{"formula": "FeNbF6", "sg": "Fm-3m", "case": "at 1.5 gigapascals", "xc": "PBEsol", "volume [Å³/atom]": 16, "expt.": "FeNbF6 (R-3) at ambient pressure: volume 14.92 Å³/atom (diffraction)"}
{"formula": "antiperovskite Co4N", "case": "at 12 gigapascals", "xc": "PBEsol", "density of states within about 0.2 eV of the Fermi level [states/eV per atom]": 1.323, "spin polarisation near the Fermi level [%]": -75.29, "largest spin moment on one atom [μB]": 1.875, "expt.": "Co4N (Pm-3m): ordered moment 1.43 μB (film, for Co, 300 K, XMCD)"}
{"formula": "LaCu2Ga2", "sg": "P4/nmm", "xc": "r2SCAN", "energy of formation [eV/atom]": -0.5}
{"formula": "Ba4SbAsBr2", "sg": "I-4m2", "xc": "HSE06", "theoretical band gap [eV]": 1.2}
{"formula": "AgAl4", "sg": "R-3m", "case": "[1-100] axis strained uniaxially by -2.4%", "xc": "r2SCAN", "density of states within about 0.2 eV of the Fermi level [states/eV per atom]": 0.287, "energy relative to the unstrained cell [meV/atom]": 3.180, "uniaxial stress, positive in tension [GPa]": -2.828}
{"formula": "Fe3Ge2", "sg": "R-3m", "case": "spins parallel", "xc": "PBEsol", "theoretical band gap [eV]": 0.0}
{"formula": "Zr2FeAs2", "sg": "P63/mmc", "xc": "PBEsol", "density of states within about 0.2 eV of the Fermi level [states/eV per atom]": 0.557}
{"formula": "RbVN2", "sg": "Fd-3m", "case": "at the lattice parameters of CsVN2", "xc": "PET-MAD-S 1.6 (machine-learned potential)", "shear modulus (Hill average) [GPa]": 40.92, "Young's modulus (Hill average) [GPa]": 107.9, "elastic constant C11 [GPa]": 129.7, "elastic constant C12 [GPa]": 83.30, "elastic constant C44 [GPa]": 59.80, "Poisson's ratio (Hill average)": 0.318}
{"formula": "W3GaC2", "sg": "P63/mmc", "xc": "HSE06", "density of states within about 0.4 eV of the Fermi level [states/eV per atom]": 0.491}
{"formula": "Zr2TaSb", "sg": "P4/mmm", "xc": "PET-OMat-S (machine-learned potential)", "bulk modulus [GPa]": 122}
{"formula": "C10H4N2S2", "sg": "P-1", "case": "+0.5% (010) biaxial strain", "xc": "HSE06+D3", "volume [Å³/atom]": 13, "expt.": "unstrained C10H4N2S2 (P-1): volume 12.78 Å³/atom (173 K, diffraction)"}
{"formula": "ZnSiSbAs", "sg": "I212121", "xc": "PET-MAD-S 1.6 (machine-learned potential)", "lowest optical phonon at the zone centre (negative if imaginary) [cm⁻¹]": 70.71}
{"formula": "Pt6GeSi2", "sg": "Fmmm", "case": "+1.6% (001) biaxial strain", "xc": "rSCAN", "theoretical band gap [eV]": 0.0}
{"formula": "Sr2ZnGeN", "sg": "P21/m", "xc": "PBEsol", "energy of formation [eV/atom]": -0.6}
{"formula": "CoNi4Au3", "sg": "Cmmm", "xc": "HISS", "remark": "doubtful: the cell isn't fully relaxed", "net moment [μB/atom]": 0.7}
{"formula": "BeCdHgTe3", "sg": "P3m1", "xc": "MACE-MPA-0 (machine-learned potential)", "elastic constant C44 [GPa]": 11.50, "Poisson's ratio (Hill average)": 0.344, "longitudinal speed of sound in a polycrystal [km/s]": 3.101, "transverse speed of sound in a polycrystal [km/s]": 1.511, "elastic Debye temperature [K]": 159.1}
{"formula": "Ga2AlP3", "sg": "Cm", "xc": "PBEsol", "volume [Å³/atom]": 20}
{"formula": "Cd3Be3SSe5", "sg": "Cm", "xc": "GW (G0W0 from r2SCAN)", "theoretical band gap [eV]": 2.7}
{"formula": "W2MoS4Te2", "sg": "Cm", "case": "[010] axis strained uniaxially by -2%", "xc": "r2SCAN+D3(BJ)", "lattice constant a [Å]": 17.07, "lattice constant b [Å]": 3.223, "lattice constant c [Å]": 6.834, "density [g/cm³]": 7.761, "mean distance to the nearest neighbour [Å]": 2.470, "shortest distance from Te to its first shell of neighbours [Å]": 2.699}
{"formula": "Gd3SbO3", "sg": "C2/m", "case": "at 10 gigapascals", "xc": "HSE06", "remark": "not the ground state", "net moment [μB/atom]": 3.0}
{"formula": "Ba2NiAs2", "sg": "I4/mmm", "xc": "PET-OMat-S (machine-learned potential)", "energy of formation [eV/atom]": -0.6}
{"formula": "ZrTa2Fe3", "sg": "P4/mmm", "case": "+2.4% (001) biaxial strain", "xc": "PBEsol", "remark": "doubtful", "energy relative to the unstrained cell [meV/atom]": 15.48}
{"formula": "Li4BaAs2", "sg": "R-3m", "xc": "r2SCAN+rVV10", "remark": "doubtful: it includes the strain energy of another functional's geometry", "energy of formation [eV/atom]": -1.0}
{"formula": "CrPd2Ag", "sg": "P4/mmm", "xc": "PBEsol", "remark": "without LO-TO splitting", "top optical phonon [cm-1]": 224}